First-principles data

At the HSE06@PBE level, Ga2PAs [#46] shows a calculated band-gap energy of 1.9 eV. In the lab, Ga2PAs (alloy, F-43m) shows a band gap of 2.0 eV (300 K). According to GGA-PBE, Ti2TaNbSi2Ge2 [#25] (+2% biaxial strain in the (010) plane, other dimensions held) has a calculated band-gap energy of 0.0 eV. At the r2SCAN+rVV10 level, TaWS2Se2 [#156] shows a calculated band-gap energy of 0.0 eV. At the PBE+U level, Bi2FeAlO6 [R3] shows a calculated band-gap energy of 2.1 eV. At the HSEsol level, TiSi2O6 [#5] (+0.75% biaxial strain in the (001) plane) shows a calculated band-gap energy of 5.9 eV. At the revPBE level, PbSi4Ge5 [Cm] shows a calculated band-gap energy of 0.0 eV. At the GGA-PBE level, NaMgAlSe3 [#15] shows a calculated band-gap energy of 1.3 eV. At the HSE level, Mo3VS7Se [#156] shows a calculated band-gap energy of 0.0 eV. According to r²SCAN, MnCl2 [#12] (-3% biaxial strain in the (001) plane) has a calculated band-gap energy of 3.4 eV. At the GGA-PBEsol level, MgCuH3F [#38] shows a calculated band-gap energy of 0.0 eV. According to DFT-LDA, Mg4SSeTe2 [#111] (-1% biaxial strain in the (001) plane) has a calculated band-gap energy of 1.6 eV. At the WC level, InBSbAs [Pmm2] shows a calculated band-gap energy of 0.0 eV. According to RPBE, Ti3VSi4 [#47] has a calculated band-gap energy of 0.0 eV. At the DFT-LDA level, P [#64] (at 2 GPa) shows a calculated band-gap energy of 0.0 eV. In experiments on P (black phosphorus (orthorhombic), Cmce) at ambient pressure, the band gap is 0.33 eV (4.4 K, scanning tunneling spectroscopy). At the HSE06@PBE level, CdAl2HfO6 [#164] (+3% biaxial strain in the (0001) plane) shows a calculated band-gap energy of 3.4 eV. At the vdW-DF-cx level, FeCoMnNi [#47] (on the lattice of FeCoPtNi) shows a calculated band-gap energy of 0.0 eV.